Simulation summary

Rb13O7 in Imm2 by r²SCAN => formation energy from the elements -1.0 eV/atom
PtFe₂Ge in F4̄3m by r²SCAN => V/N 13 Å^3/atom
KGe₃AsS₅ in P1 by r2SCAN+rVV10 => V/N 24 Å^3/atom
TlCoF4 in P4/nmm by r2SCAN+U => calculated minimum direct band gap 2.60 eV
cubic caesium lead fluoride in Pm3̄m by HSE06 => V/N 23 Å^3/atom [experimental value: volume 21.77 Å³/atom (diffraction)]
Ta₂Gd₃N₆ in I4/mmm by r²SCAN => calculated bandgap 0.0 eV
Sn₂IrMg₂ in Pn3̄m by PBE => crystal density 6.63 g/cm³, E_hull (compound itself excluded from the hull) 172 meV atom⁻¹, atomisation energy per atom 3.46 eV/atom, N(EF) 0.79 per eV per atom
ZnV in P4/mmm by r²SCAN => crystal density 6.71 g/cm³, E_hull (compound itself excluded from the hull) 100 meV atom⁻¹, atomisation energy per atom 3.06 eV/atom, N(EF) 0.44 per eV per atom
Cr₂MgTe₄ in Fd3̄m by r²SCAN => formation energy from the elements -0.6 eV/atom
calcium diantimonide in P2₁/m by r²SCAN => crystal density 5.34 g/cm³, E_hull (compound itself excluded from the hull) 11 meV atom⁻¹, atomisation energy per atom 3.11 eV/atom, N(EF) 0.09 per eV per atom
titanium diantimonide in I4/mcm by r2SCAN+rVV10 => crystal density 7.53 g/cm³, E_hull (compound itself excluded from the hull) -50 meV atom⁻¹, atomisation energy per atom 3.95 eV/atom, N(EF) 0.18 per eV per atom
RuCrV₂P₄ in Cmce by r²SCAN => crystal density 5.69 g/cm³, E_hull (compound itself excluded from the hull) 92 meV atom⁻¹, atomisation energy per atom 4.77 eV/atom, N(EF) 0.51 per eV per atom